Simulation summary

crystal  symmetry  case  theory  remark  result  lab value
L10 NiFe  -  -  DFT (PBE)  -  density of states N(E) averaged over approximately EF ± 0.2 eV 0.593 states/eV per atom; average electron speed at the Fermi level 4.934 10⁵ m/s; spin polarization around the Fermi energy -40.41 %; maximum local spin moment 2.628 Bohr magnetons  Fe0.5Ni0.5 (alloy, Fm-3m): ordered moment = 2.54 μB (single crystal, for Fe, 300 K, disordered, neutron scattering)
Si4C3Ge  Cm  (010) surface, 8.1 Å film  DFT (PBE)  -  surface energy per unit area 0.90 J/m²  -
GeCrTe3  -  chromium-site aluminum in a sheet, substitution level 1/6  DFT (PBEsol)  doubtful  ionization potential 4.99 eV  -
GaBP2  R3m, rhombohedral  neutral gallium monovacancy, 28 atoms/cell  DFT-LDA  doubtful  net spin magnetic moment per cell 0.000 Bohr magnetons; maximum local spin moment 0.000 Bohr magnetons  -
TiSe2  -  titanium-site hafnium in a sheet, substitution level 1/12  DFT (PBE)  -  ionization potential 5.36 eV  -
LiNbO3-type MgSiO3  -  -  DFT (PBEsol)  -  εs 12.9  MgSiO3 (enstatite, Pbca): static permittivity = 8 (typical rounded value, at MHz to GHz)
MoSTe  P-3m1, trigonal  -  PBE+D3(BJ)  doubtful: the gap is so narrow that the bands may be crossed or inverted  computed energy gap 0.03 eV  -
TiAlN2  P3m1, trigonal  (11-20) surface plane, 4.7-Å-thick slab  r2SCAN meta-GGA  -  density of states N(E) averaged over approximately EF ± 0.2 eV 0.411 states/eV per atom  -
rutile GeO2  P42/mnm  (100) surface, 11.1 Å film  PET-OMat-S (machine-learned potential)  -  surface energy per unit area 0.84 J/m²  -
AgCuS  Cmcm  Zn substituting for Cu, 1 in 8  DFT (PBE)  -  substitution energy 0.41 eV  -
ZrSnS2Se2  -  freestanding sheet  r2SCAN meta-GGA  -  WF 6.22 eV  -
Si2CGe  Pmc2_1, orthorhombic  germanium-site phosphorus, 25% P substitution  vdW-DF-cx  -  density of states N(E) averaged over approximately EF ± 0.4 eV 0.173 states/eV per atom  -
BiTaO4  Pmn2_1, orthorhombic  -  TPSS  doubtful: it includes the strain energy of another functional's geometry  ΔHf -2.07 eV per atom  -
PbSnS2  Amm2, orthorhombic  (010) surface plane, 10.2-Å-thick slab  r2SCAN meta-GGA  -  ionization potential 4.98 eV  -
K2TaSbO6  Fm-3m, cubic  oxygen-site fluorine, substitution level 1/24  DFT (PBEsol)  -  substitution energy 0.29 eV  -
ScGeBiTe4  R3m, rhombohedral  -  rev-vdW-DF2  -  directional harmonic mean hole mass ⟨1/mh*⟩⁻¹ 0.245 m0; G_VRH 22.77 GPa; E_Hill 56.50 GPa; elastic stiffness c11 73.21 GPa; elastic stiffness c12 19.49 GPa  -
Hf3ZrN4  Imm2, orthorhombic  (100) surface plane, 6.3-Å-thick slab  DFT (PBE)  -  WF 3.87 eV  -
MoSiC2  P6_3mc, hexagonal  -  MACE-MPA-0 (machine-learned potential)  -  B0 167 GPa  -
BiSbSeTe2  Pm  -  SevenNet-l3i5+D3(BJ) (machine-learned potential)  -  ΔHf -0.25 eV per atom  -
Ge2Sc3BiSe4Te4  Pmm2, orthorhombic  -  DFT (PBE)  -  volume per atom 28.3 Å^3/atom  -
RuPb2  P42/mnm  -  r²SCAN+SOC  -  computed energy gap 0.00 eV  -
WTiC2  R-3m, rhombohedral  (10-10) surface plane, 4.4-Å-thick slab  DFT-LDA  -  average nearest-neighbor distance ⟨dNN⟩ 1.975 Å; separation of the film's two opposite outermost atomic planes 3.316 Å; shortest interatomic contact 1.889 Å  -
Ga4AlPAs4  Imm2, orthorhombic  -  r2SCAN meta-GGA  -  directional harmonic mean hole mass ⟨1/mh*⟩⁻¹ 0.186 m0  -
CoPdNi  I4mm, tetragonal  (110) surface plane, 3.7-Å-thick slab  EAM (force field)  -  surface energy per unit area 1.82 J/m²  -
Al4P3As  R3m, rhombohedral  (11-20) surface plane, 5.9-Å-thick slab  PBE+D3(BJ)  doubtful: it includes the strain energy of another functional's geometry  surface energy per unit area 1.13 J/m²  -
RhCo  R-3m, rhombohedral  (10-11) surface plane, 4.5-Å-thick slab  DFT (PBEsol)  -  average nearest-neighbor distance ⟨dNN⟩ 2.429 Å; separation of the film's two opposite outermost atomic planes 3.675 Å; shortest interatomic contact 2.360 Å  -
WS2  P63/mmc  sheet, 5 layers  PBE+D3(BJ)  -  ionization potential 5.05 eV  WS2 (R3m): ionisation energy = 5.74 eV (film, 1 layer)
BiSb5Te6  P3m1  Ge substituting for Sb (site 5 of 5), 6.67% Ge  PBE+D3(BJ)  doubtful: the moment doesn't fit the electron count, so bands are partly filled on this k-mesh  net spin magnetic moment per cell 0.770 Bohr magnetons; maximum local spin moment 0.056 Bohr magnetons  -
Ni2In3  P-3m1  Sn substituting for In (6-fold site), 1 in 18  DFT (PBE)  -  density of states N(E) averaged over approximately EF ± 0.4 eV 0.350 states/eV per atom  -
SrZn2Sb2  P-3m1, trigonal  (10-11) surface plane, 10.4-Å-thick slab  PET-OMat-S (machine-learned potential)  -  surface energy per unit area 0.45 J/m²  -
MnCoF4  -  thin (100)-oriented layer, thickness ≈ 10 Å, indexed as {110} in the underlying tetragonal cell  HSE03  not the ground state  computed energy gap 2.19 eV  -
bixbyite In2O3  Ia-3, cubic  indium-site tin (site 2 of 2), substitution level 1/16  PBE+D3(BJ)  -  computed widest DOS gap near the Fermi level EF 0.808 eV; computed gap between the highest occupied and lowest unoccupied levels 0.000 eV  undoped In2O3 (cubic bixbyite, Ia-3): band gap = 2.9 eV